First-principles data

[PBEsol+D3] CO2 (P42/mnm): V/N = 14.2 Å³ per atom; vs experimental value: CO2 (Pa-3): volume 14.82 Å³/atom (150 K, diffraction)
[r²SCAN] hexagonal Mg4CuPdGe2 (P-6m2), uniaxial [1-100] strain of -1%: DOS within ~0.2 eV of EF = 0.321 states/eV per atom, strain energy per atom = 0.328 meV/atom, σ (uniaxial, tension positive) = -0.696 GPa
[PBEsol] HfCoNiSi2 (Cccm): DOS within ~0.2 eV of EF = 0.584 states/eV per atom
[PBEsol] rhombohedral ordered In0.375Ga0.625P0.75As0.25 (R3m): V/N = 22.7 Å³ per atom
[PBEsol+SOC] orthorhombic ScFeC2 (Amm2): computed electronic band gap = 0.00 eV
[PET-OMat-S (machine-learned potential)] La2Ag3Al (Fmmm): ΔEf = -0.34 eV atom⁻¹
[LDA] monoclinic C2H10N2OTe3W (P2_1/c): harmonic average of the effective mass of holes over crystal directions = 1.166 m_0
[evGW0@r2SCAN] Mg2InVO6 (R3): computed direct band gap = 4.112 eV
[PBEsol] triclinic CrPtF6 (P-1), AFM, alternating (001) planes: density = 6.075 g/cm³, average distance from each atom to its closest neighbor = 1.900 angstrom
[PBEsol] tetragonal MnRh5Ag2 (I4/mmm) (remark: not the ground state): DOS within ~0.2 eV of EF = 0.982 states/eV per atom, spin polarization around the Fermi energy = 24.39 %, arithmetic mean of the Voigt and Reuss shear moduli = 96.83 GPa, Young's modulus E in the Hill approximation = 251.4 GPa, elastic constant C11 = 312.7 GPa, elastic constant C12 = 170.0 GPa
[PBEsol] rock-salt silver(I) chloride (Fm-3m): ε(0) = 12.2; vs experimental value: static permittivity 12.3 (rock salt (B1), at 1 MHz)
[PBEsol+U] monoclinic MgMnMo2O8 (P2), +0.5% equibiaxial strain in (010): magnetic moment = 0.42 Bohr magnetons per atom